First-principles data

| crystal | symmetry | system | method | result | measured |
|---|---|---|---|---|---|
| Pb₂SnS₃ | P2₁/m | Cu substituting for Pb (site 2 of 2), 1 of 8 replaced | DFT-PBE | lattice parameter a 7.299 Å; unit-cell edge length b 4.137 Å; lattice parameter c 10.28 Å; mean dopant–neighbour distance over the 6 closest atoms 2.791 Å; relative change in volume per atom -2.157 % | - |
| LaP₃O₉ (lanthanum polyphosphate) | C222₁ | - | DFT-r2SCAN | lattice parameter a 8.666 Å; unit-cell edge length b 11.30 Å; lattice parameter c 7.400 Å | a = 8.648, b = 11.303, c = 7.397 Å (diffraction, on the paper's own axes) |
| PbSi₄CGe₄ | Imm2 | Sb substituting for Ge (site 1 of 4), doped with 25% antimony | DFT-r2SCAN | lattice parameter a 3.515 Å; unit-cell edge length b 3.894 Å; lattice parameter c 33.50 Å; mean dopant–neighbour distance over the 2 closest atoms 2.554 Å; relative change in volume per atom 11.34 % | - |
| PdTaNbSe6 | Cm | - | PBE+D3(BJ) | lattice parameter a 12.26 Å; unit-cell edge length b 3.344 Å; lattice parameter c 10.31 Å; ρ 7.446 g/cm³; average nearest-neighbour interatomic distance 2.531 Å; angle between the a and c axes of the conventional cell 115.6 ° | - |
| MgZnSi₂O₆ | R3 | Sb substituting for Mg, 1 of 4 replaced | DFT-PBEsol | lattice parameter a 4.770 Å; lattice parameter c 14.49 Å; mean dopant–neighbour distance over the 6 closest atoms 2.309 Å; relative change in volume per atom 6.509 % | - |
| GaS | - | Zn substituting for Ga in a sheet, 1 in 18 | DFT-PBEsol | lattice parameter a 3.603 Å; geometric thickness (center to center of the outermost atoms) 4.680 Å; mean dopant–neighbour distance over the 4 closest atoms 2.354 Å; per-atom area change ΔA/A0 0.855 % | - |
| Sb₄Se₃Te₃ | P2/m | - | r2SCAN+rVV10 | lattice parameter a 7.141 Å; unit-cell edge length b 4.163 Å; lattice parameter c 10.35 Å; ρ 6.090 g/cm³; average nearest-neighbour interatomic distance 2.873 Å; angle between the a and c axes of the conventional cell 101.3 ° | - |
| Sn3N4 | P31c | O substituting for N (site 4 of 4), 1 in 16 | DFT-PBEsol | lattice parameter a 9.113 Å; lattice parameter c 6.667 Å; mean dopant–neighbour distance over the 3 closest atoms 2.082 Å; relative change in volume per atom 1.326 % | - |
| CuRh₂Se₄ | Fd3̄m | - | DFT-PBEsol | lattice parameter a 10.22 Å | a = 10.264 Å (cubic spinel, 300 K, powder XRD) |
| Sc₂CSe | R3m | - | DFT-PBE | lattice parameter a 3.787 Å; lattice parameter c 20.62 Å; ρ 3.519 g/cm³; average nearest-neighbour interatomic distance 2.252 Å; shortest interatomic distance 2.068 Å | - |
| Si₂CGe | P4̄m2 | Al substituting for Si (next to 4 C), doped with 25% aluminum | DFT-r2SCAN | lattice parameter a 3.418 Å; lattice parameter c 10.49 Å; mean dopant–neighbour distance over the 4 closest atoms 2.057 Å; relative change in volume per atom 1.585 % | - |
| TaNbW₂Si₈ | Cmm2 | - | DFT-PBEsol | lattice parameter a 4.576 Å; unit-cell edge length b 7.973 Å; lattice parameter c 9.136 Å; ρ 8.630 g/cm³; average nearest-neighbour interatomic distance 2.630 Å; shortest interatomic distance 2.614 Å | - |
| beta-Ga2Se3 | Cc | - | DFT-r2SCAN | lattice parameter a 6.724 Å; unit-cell edge length b 11.82 Å; lattice parameter c 6.693 Å; angle between the a and c axes of the conventional cell 108.6 ° | a = 6.66 Å (diffraction structure determination, on the paper's own axes) |
| Ru7Rh3 | P-6m2 | Pt substituting for Rh (next to 12 Rh), 16.7% Pt | DFT-PBEsol | lattice parameter a 2.695 Å; lattice parameter c 21.43 Å; mean dopant–neighbour distance over the 12 closest atoms 2.738 Å; relative change in volume per atom 0.568 % | - |
| B32 lithium aluminide | - | Ag substituting for Li, 1 of 16 replaced | DFT-PBE | lattice parameter a 6.362 Å; mean dopant–neighbour distance over the 8 closest atoms 2.747 Å; relative change in volume per atom 0.393 % | - |
| PbS | - | sheet | DFT (LDA) | lattice parameter a 4.124 Å; average nearest-neighbour interatomic distance 2.646 Å; geometric thickness (center to center of the outermost atoms) 2.809 Å; avg. distance from Pb to its 5 NNs 2.866 Å | - |